Computed values

Crystal; Space group; Functional; Result; lab value
Y₃ScO₆; R3̄; LAK; "onset of strong absorption (10 per μm) 5.659 eV; reflectance at 589 nm 10.83 %; refractive index at 589 nm 1.981; extinction coefficient at 589 nm 0.000; refractive index at 193 nm 2.706; extinction coefficient at 193 nm 0.743"; -
K₂LiAgTiS₄; P1; mBEEF; "onset of strong absorption (10 per μm) 2.660 eV; reflectance at 589 nm 17.78 %; refractive index at 589 nm 2.423; extinction coefficient at 589 nm 0.266; refractive index at 193 nm 1.791; extinction coefficient at 193 nm 1.201"; -
MgZnHf₂N₄; C2; r2SCAN meta-GGA; "onset of strong absorption (10 per μm) 3.898 eV; reflectance at 589 nm 19.02 %; refractive index at 589 nm 2.547; extinction coefficient at 589 nm 0.000; refractive index at 193 nm 2.612; extinction coefficient at 193 nm 1.867"; -
NaAgAlBS₄; C2; r2SCAN meta-GGA; "onset of strong absorption (10 per μm) 3.553 eV; reflectance at 589 nm 17.64 %; refractive index at 589 nm 2.448; extinction coefficient at 589 nm 0.000; refractive index at 193 nm 2.335; extinction coefficient at 193 nm 1.486"; -
Yb6O6Se2S; P-31m; LAK; "onset of strong absorption (10 per μm) 4.857 eV; reflectance at 589 nm 14.93 %; refractive index at 589 nm 2.260; extinction coefficient at 589 nm 0.000; refractive index at 193 nm 2.894; extinction coefficient at 193 nm 0.837"; -
SrYCuSeTe₂; Cmcm; r2SCAN meta-GGA; "onset of strong absorption (10 per μm) 2.546 eV; reflectance at 589 nm 29.17 %; refractive index at 589 nm 3.329; extinction coefficient at 589 nm 0.246; refractive index at 193 nm 2.027; extinction coefficient at 193 nm 2.095"; -
ZrFe₂Sn; Fm3̄m; HSE06 hybrid DFT; "onset of strong absorption (10 per μm) 2.440 eV; refractive index at 589 nm 4.948; refractive index at 193 nm 1.755; extinction coefficient at 193 nm 2.355"; -
ZnP₂ (zinc diphosphide); Pna2₁; GGA-PBEsol; "onset of strong absorption (10 per μm) 2.237 eV; reflectance at 589 nm 36.84 %; refractive index at 589 nm 4.059; extinction coefficient at 589 nm 0.331; refractive index at 193 nm 1.578; extinction coefficient at 193 nm 2.712"; ZnP2 (P41212): refractive index = 3.28 (single crystal, at 632.8 nm, in the basal plane, 293 K)
Cs₃RbLi₂Sb₂; Pm; HSE06 hybrid DFT; "onset of strong absorption (10 per μm) 2.195 eV; reflectance at 589 nm 28.86 %; refractive index at 589 nm 3.284; extinction coefficient at 589 nm 0.332; refractive index at 193 nm 1.032; extinction coefficient at 193 nm 0.946"; -
Mg2NF; Fd-3m; GGA-PBEsol; "onset of strong absorption (10 per μm) 3.901 eV; reflectance at 589 nm 11.09 %; refractive index at 589 nm 1.987; extinction coefficient at 589 nm 0.128; refractive index at 193 nm 2.358; extinction coefficient at 193 nm 0.787"; -
NiCdF6; R-3; r2SCAN meta-GGA; "onset of strong absorption (10 per μm) 2.310 eV; refractive index at 193 nm 0.671; extinction coefficient at 193 nm 0.357"; -
wurtzite BeSe; P63mc; TASK; "onset of strong absorption (10 per μm) 6.211 eV; reflectance at 589 nm 15.04 %; refractive index at 589 nm 2.267; extinction coefficient at 589 nm 0.000; refractive index at 193 nm 3.708; extinction coefficient at 193 nm 0.365"; -
CdO (cadmium oxide); Fm3̄m; r2SCAN meta-GGA; "onset of strong absorption (10 per μm) 2.268 eV; reflectance at 589 nm 19.82 %; refractive index at 589 nm 2.532; extinction coefficient at 589 nm 0.396; extinction coefficient at 193 nm 0.678"; refractive index = 2.49 (at 671 nm, lithium light)
pyrite-type tin dioxide; Pa3̄; r2SCAN meta-GGA; "onset of strong absorption (10 per μm) 3.877 eV; reflectance at 589 nm 13.09 %; refractive index at 589 nm 2.104; refractive index at 193 nm 2.357; extinction coefficient at 193 nm 0.667"; SnO2 (P42/mnm): refractive index = 2 (at 589 nm)
Yb2O2Se; P-3m1; r2SCAN meta-GGA; "onset of strong absorption (10 per μm) 4.459 eV; reflectance at 589 nm 16.46 %; refractive index at 589 nm 2.365; extinction coefficient at 589 nm 0.000; refractive index at 193 nm 3.073; extinction coefficient at 193 nm 1.185"; -
Ca3SbBr3; Pm-3m; mBEEF; "onset of strong absorption (10 per μm) 2.706 eV; reflectance at 589 nm 16.31 %; refractive index at 589 nm 2.355; extinction coefficient at 589 nm 0.002; refractive index at 193 nm 1.862; extinction coefficient at 193 nm 0.589"; -